First-principles data

ScBi2Te4 in R-3m by rVV10 → atomic volume 33.5 Å3/atom
CrCo3S4 in P-43m, +2% biaxial strain parallel to (001) by v2-sregTM (remark: doubtful: the average over energy may be far from the value at the Fermi level itself, and can even change the other way) → DOS near EF (about ±0.2 eV) 0.905 states/eV per atom
C6F4Br2 in P21/c, in the unit cell of C6F4I2 by r2SCAN+D3(BJ) → effective mass of electrons 0.72 mₑ
ZrIrAs in P42/mmc by r2SCAN → atomic volume 19.6 Å3/atom
Mg2RuGa in P63/mmc by PET-OMAD-S (machine-learned potential) → c44 42.34 GPa, Poisson's ratio (Voigt–Reuss–Hill average) 0.312, polycrystalline longitudinal elastic wave velocity vl 5.155 km s⁻¹, transverse wave speed cT in a polycrystalline solid 2.692 km s⁻¹, elastic-constant Debye temperature TD 346.9 K
wolframite-type MnMoO4 in P2/c by PBEsol → atomic volume 10.9 Å3/atom; vs lab value: MnMoO4 (C2/m): volume = 14.23 Å³/atom (diffraction)
Mg2IrZnO6 in R3 by LDA (remark: doubtful: it includes the strain energy of another functional's geometry) → formation energy per atom -2.06 eV atom⁻¹
GePbC in P-3m1 by optB88-vdW (remark: doubtful: it includes the strain energy of another functional's geometry) → formation energy per atom 0.83 eV atom⁻¹
Cd2IrO4 in P2/m, in the unit cell of Mn2IrO4 by optB88-vdW → magnetic moment 0.10 μB per atom
BiSbTe3 in C2/m by r2SCAN+D3(BJ) → atomic volume 33.9 Å3/atom
FeRh4AuGa2 in P4/mmm by LDA → atomic volume 13.5 Å3/atom
Cs2NaVClF5 in I4mm, ferromagnetically ordered by MVS → magnetic moment 0.20 μB per atom
FeMnPt3Ni in P4mm, pressure: 6 GPa by LDA (remark: not the ground state) → magnetic moment 0.87 μB per atom
RaAg2SiSe4 in I222 by SCAN (remark: doubtful: it includes the strain energy of another functional's geometry) → formation energy per atom -0.87 eV atom⁻¹
CeIrAl4Ga2 in P4/mmm, at 1.5 GPa by HSE06 → DOS near EF (about ±0.2 eV) 0.330 states/eV per atom
Eu2O2S in P-3m1 by PBEsol → magnetic moment 2.40 μB per atom
MgAgInTe3 in Cm by HSE06 → average nearest-neighbor distance at the 4-coordinate In site 2.817 angstrom
Co3Si in Pm-3m by RPA@PBEsol (remark: doubtful: it includes the strain energy of another functional's geometry) → formation energy per atom -0.16 eV atom⁻¹
Mn6FeGaO2 in Fm-3m by HSE06 → DOS near EF (about ±0.2 eV) 0.176 states/eV per atom, spin polarization around the Fermi energy -64.99 %, largest local magnetic moment (spin contribution) 3.505 Bohr magnetons
KSeO4 in P-1, uniaxial strain ∥ [100]: +2.25%, transverse dimensions constant by vdW-DF2 → effective mass of electrons 1.17 mₑ
NaGaCl3Br in P1 by r2SCAN → atomic volume 29.6 Å3/atom
W5Cr4 in I4/mmm by SOGGA → DOS near EF (about ±0.2 eV) 0.570 states/eV per atom
Hf3ZrS7Se in P3m1 by rev-vdW-DF2 → lowest photon energy hν with α ≥ 10 μm⁻¹ 1.655 eV, R at 589 nm 43.20 %, refractive index at 589 nm 4.118, extinction coefficient at 589 nm 1.674, refractive index at 193 nm 2.139, extinction coefficient at 193 nm 2.036
HfMoS2Te2 in P-6m2 by RPA@r2SCAN (remark: doubtful: it includes the strain energy of another functional's geometry) → formation energy per atom -0.97 eV atom⁻¹